Computed values

TaMn2 [P63/mmc] by PBEsol → unit-cell edge length a 4.747 angstrom, c-axis length 7.794 angstrom, density 12.70 g/cm3, average nearest-neighbour interatomic distance 2.476 angstrom, shortest Ta nearest-neighbour distance 2.775 angstrom, first-shell Ta bond distance (max.) 2.920 angstrom; vs experiment: a = 4.858, c = 7.956 Å (MgZn2 type (C14))
MnCoNi [P3m1] by PBEsol → unit-cell edge length a 2.430 angstrom, c-axis length 5.979 angstrom, density 9.368 g/cm3, average nearest-neighbour interatomic distance 2.390 angstrom, shortest Co nearest-neighbour distance 2.370 angstrom, first-shell Co bond distance (max.) 2.483 angstrom
HfSiSe [P4/nmm], -2% biaxial strain in the (001) plane by PBEsol → unit-cell edge length a 3.516 angstrom, c-axis length 8.367 angstrom, density 9.168 g/cm3, average nearest-neighbour interatomic distance 2.630 angstrom, shortest Se nearest-neighbour distance 2.702 angstrom, first-shell Se bond distance (max.) 3.186 angstrom; vs experiment: unstrained HfSiSe (P4/nmm): a = 3.63, c = 8.32 Å; unstrained HfSiSe (tetragonal, P4/nmm): density = 8.65 g/cm³ (X-ray density)
TaW₃Si₈ [Pmmm] by PBE → unit-cell edge length a 3.240 angstrom, cell length b 6.489 angstrom, c-axis length 7.952 angstrom, density 9.508 g/cm3, average nearest-neighbour interatomic distance 2.633 angstrom, shortest W nearest-neighbour distance 2.635 angstrom
Nb₂CN [P4/nmm] by PBE → unit-cell edge length a 3.145 angstrom, c-axis length 8.931 angstrom, density 7.965 g/cm3, average nearest-neighbour interatomic distance 2.207 angstrom
CaV₂As₂ [P3̄m1], +1.5% biaxial strain in the (0001) plane by PBE → unit-cell edge length a 4.003 angstrom, c-axis length 7.240 angstrom, density 4.822 g/cm3, average nearest-neighbour interatomic distance 2.585 angstrom, shortest Ca nearest-neighbour distance 2.983 angstrom, first-shell Ca bond distance (max.) 2.983 angstrom
CsRbMnF₆ [F4̄3m] by PBEsol → unit-cell edge length a 8.691 angstrom, density 3.919 g/cm3, average nearest-neighbour interatomic distance 2.101 angstrom
Ga₂AlNP₂ [Imm2], at 10 GPa by PBE → unit-cell edge length a 3.564 angstrom, cell length b 3.610 angstrom, c-axis length 14.67 angstrom, density 4.265 g/cm3, average nearest-neighbour interatomic distance 2.123 angstrom, shortest P nearest-neighbour distance 2.257 angstrom
gamma-TiH [P4₂/mmc], at 7.5 GPa by LDA → unit-cell edge length a 2.826 angstrom, c-axis length 4.496 angstrom, density 4.522 g/cm3, average nearest-neighbour interatomic distance 1.805 angstrom, shortest Ti nearest-neighbour distance 1.805 angstrom, first-shell Ti bond distance (max.) 1.805 angstrom
AlB₃N₄ [Amm2], at 2 GPa by rVV10 → unit-cell edge length a 2.647 angstrom, cell length b 12.52 angstrom, c-axis length 9.417 angstrom, density 2.457 g/cm3, average nearest-neighbour interatomic distance 1.516 angstrom, shortest N nearest-neighbour distance 1.364 angstrom
Mn2GaAlSn2 [P4mm] by r2SCAN → unit-cell edge length a 4.230 angstrom, c-axis length 6.229 angstrom, density 6.614 g/cm3, average nearest-neighbour interatomic distance 2.692 angstrom
ordered Sn₀.₂₅Si₀.₂₅Ge₀.₅ [C2/m] by PBE → unit-cell edge length a 13.88 angstrom, cell length b 4.161 angstrom, c-axis length 7.222 angstrom, density 4.721 g/cm3, average nearest-neighbour interatomic distance 2.485 angstrom, lattice parameter β (conventional cell) 99.90 °
IrRhAl₂ [P4/mmm], +2% biaxial strain in the (001) plane by r2SCAN → unit-cell edge length a 3.044 angstrom, c-axis length 5.888 angstrom, density 10.62 g/cm3, average nearest-neighbour interatomic distance 2.603 angstrom, shortest Ir nearest-neighbour distance 2.617 angstrom, first-shell Ir bond distance (max.) 2.617 angstrom
In₆P₄AsSb [Cm] by PBE → unit-cell edge length a 22.44 angstrom, cell length b 4.319 angstrom, c-axis length 7.490 angstrom, density 4.896 g/cm3, average nearest-neighbour interatomic distance 2.610 angstrom, lattice parameter β (conventional cell) 109.4 °
PbCd₅Se₆ [P3m1] by PBE → unit-cell edge length a 4.410 angstrom, c-axis length 22.38 angstrom, density 5.475 g/cm3, average nearest-neighbour interatomic distance 2.707 angstrom
Zr₂TiO₆ [P3̄m1] by PBE → unit-cell edge length a 3.570 angstrom, c-axis length 8.592 angstrom, density 5.715 g/cm3, average nearest-neighbour interatomic distance 2.127 angstrom